SrCu2Se2 (space group Fddd)
functional: r2SCAN
r2SCAN gap without the coupling: 0.84 eV

C34H18O20Sr5 (space group P-1)
functional: r2SCAN
r2SCAN gap without the coupling: 3.80 eV

C11H9F2N3O (space group P-1)
functional: r2SCAN
r2SCAN gap without the coupling: 3.53 eV

RbBe2ScCl8 (space group R-3)
functional: r2SCAN
r2SCAN gap without the coupling: 3.28 eV

CsRb3Cu2As2 (space group Pm)
functional: r2SCAN
r2SCAN gap without the coupling: 1.20 eV

β-Ca(BH4)2 (space group P42/m)
functional: r2SCAN
r2SCAN gap without the coupling: 5.69 eV

Na2CoAgH6 (space group P-3m1)
functional: r2SCAN
r2SCAN gap without the coupling: 1.93 eV

FrCuF4 (space group P4/mbm)
functional: r2SCAN
r2SCAN gap without the coupling: 1.53 eV

Ba3Sb2O6 (space group P-1)
functional: r2SCAN
r2SCAN gap without the coupling: 3.17 eV

HgCd4Te5 (space group R3m)
functional: r2SCAN
r2SCAN gap without the coupling: 0.65 eV
expt.: HgCd4Te5 (alloy, F-43m): band gap 1.05 eV (300 K, optical transmission)

C4H4Ag2O4S (space group P21/c)
functional: r2SCAN
r2SCAN gap without the coupling: 2.79 eV

Rb2Hg3Te2 (space group C2/m)
functional: r2SCAN
r2SCAN gap without the coupling: 0.46 eV